Computed values

Calculations on Ag6CSe (space group P-6m2) with PET-OMAD-S (machine-learned potential) yield an average volume per atom of 17.1 Å^3/atom.

Calculations on Hf2ZrTiSe8 (space group P-42m) with SevenNet-l3i5 (machine-learned potential) yield a ΔE_f of -1.03 eV atom⁻¹.

Calculations on Mn3Al (space group Fm-3m) with MS2 (remark: not the ground state; doubtful) yield an average volume per atom of 11.9 Å^3/atom.

With GW (G0W0 from PBE), we obtain for zinc-blende BeO a calculated direct gap E_g,dir of 10.09 eV. When BeO (wurtzite, P63mc) is measured, the band gap is 10.6 eV.

Calculations on B20 RuSi with PBE yield a frequency of the lowest Γ-point optical mode (negative values denote imaginary frequencies) of 157.9 cm^-1.

With PBEsol, we obtain for ZrTi3Si4 (space group Pm) a unit-cell parameter a of 5.055 Å, a b-axis length of 3.660 Å, a c-axis length of 6.595 Å, a crystal density of 4.725 g/cm³, a nearest-neighbor distance averaged over all atoms of 2.497 Å and a β (conventional cell) of 90.66 degrees.

Calculations on Ti4NbN5 (space group R-3m) (+0.75% uniaxial strain along [11-20]) with PBE yield a DOS near E_F (about ±0.2 eV) of 0.417 states/eV per atom, an E_strained − E_unstrained of 0.707 meV atom⁻¹ and a uniaxial normal stress (compression negative) of 3.032 GPa.

Calculations on SrCaNCl (space group R3m) with r2SCAN yield a calculated direct gap E_g,dir of 2.473 eV.